Calculated properties

MoW3N4 (#42) was studied in DFT-r2SCAN, where its density ρ equals 14.28 g cm⁻³, its mean nearest-neighbour (NN) spacing equals 2.177 Å, its lattice constant a equals 5.723 Å, its b equals 11.53 Å and its c-axis lattice parameter equals 9.921 Å.
Within rVV10, PdOF3 (C2/m) is found to have a density ρ of 4.419 g cm⁻³, a mean nearest-neighbour (NN) spacing of 1.832 Å, a lattice constant a of 10.81 Å, a b of 3.533 Å, a c-axis lattice parameter of 7.306 Å and an interaxial angle β in the conventional cell of 104.8 °.
TlTe2 (#12) was studied in DFT-PBEsol, where its density ρ equals 7.806 g cm⁻³, its mean nearest-neighbour (NN) spacing equals 2.945 Å, its b equals 4.429 Å, its c-axis lattice parameter equals 10.81 Å, its interaxial angle β in the conventional cell equals 91.58 ° and its mean distance d_avg of the 6 nearest atoms from the Tl site equals 3.159 Å.
GaScO3 (#31) was studied in DFT-HSE06, where its density ρ equals 4.680 g cm⁻³, its mean nearest-neighbour (NN) spacing equals 1.945 Å, its lattice constant a equals 2.893 Å, its b equals 5.622 Å, its c-axis lattice parameter equals 14.20 Å and its mean first-shell distance ⟨R⟩ for the Ga site equals 2.277 Å.
Sc4Ru3Pd (I4/mmm) was studied in DFT-r2SCAN, where its density ρ equals 7.346 g cm⁻³, its mean nearest-neighbour (NN) spacing equals 2.767 Å, its lattice constant a equals 6.434 Å and its c-axis lattice parameter equals 12.87 Å.
Within DFT-PBEsol, TlVF6 (R-3) is found to have a density ρ of 4.356 g cm⁻³, a mean nearest-neighbour (NN) spacing of 1.911 Å, a lattice constant a of 5.576 Å, a c-axis lattice parameter of 15.69 Å and a mean distance d_avg of the 6 nearest atoms from the V site of 1.785 Å. In the lab, it shows a = 7.53 Å (powder XRD).
Nb6Cr7 (R-3m) was studied in DFT-r2SCAN, where its density ρ equals 8.033 g cm⁻³, its mean nearest-neighbour (NN) spacing equals 2.579 Å, its lattice constant a equals 4.899 Å, its c-axis lattice parameter equals 27.50 Å and its mean first-shell distance ⟨R⟩ for the Cr site equals 2.673 Å.
Within DFT-r2SCAN, Bi3Hg4K (#123) is found to have a density ρ of 9.380 g cm⁻³, a mean nearest-neighbour (NN) spacing of 3.135 Å, a lattice constant a of 5.742 Å, a c-axis lattice parameter of 7.885 Å and a mean distance d_avg of the 9 nearest atoms from the Hg site of 3.465 Å.